r2SCAN+rVV10 gives ScHO2 (No. 36) a cell volume per atom of 10.5 Å³ per atom.
GW (G0W0 from PBEsol) predicts that cubic barium titanium oxide (No. 221) has a computed minimum direct band gap of 3.252 eV. When BaTiO3 (Pm-3m) is measured, the band gap is 3.41 eV (thermal gap from high-temperature equilibrium conductivity (above 600 C), conductivity minimum vs PO2).
LDA gives tantalum(V) oxide (Ta2O5) (No. 25) (at 20 GPa) a maximum first-shell O–neighbour separation r_max of 2.115 angstrom and a volume change of -7.485 %.
PBEsol gives cubic tin monotelluride (ε_biax = +1% in the (001) plane) a cell volume per atom of 31.7 Å³ per atom. As measured, unstrained SnTe (Fm-3m) has a volume of 31.45 Å³/atom (diffraction).
rev-vdW-DF2 predicts that HgZnS2 (No. 164) has a cell volume per atom of 23.0 Å³ per atom.
LAK predicts that Hf3AuZn2 (P-3m1) (remark: doubtful: it includes the strain energy of another functional's geometry) has a formation energy of -0.16 eV per atom.
rVV10 gives TiPtSe4 (No. 10) a density of 6.815 g cm⁻³, an average nearest-neighbor distance of 2.588 angstrom, a unit cell dimension a of 5.860 angstrom, a length of lattice vector b of 3.720 angstrom, a cell length c of 6.247 angstrom and a ∠(a, c) of the conventional cell of 91.11 °.
revPBE predicts that SnSi7C8 (No. 156) (remark: doubtful: it includes the strain energy of another functional's geometry) has a formation energy of -0.01 eV per atom.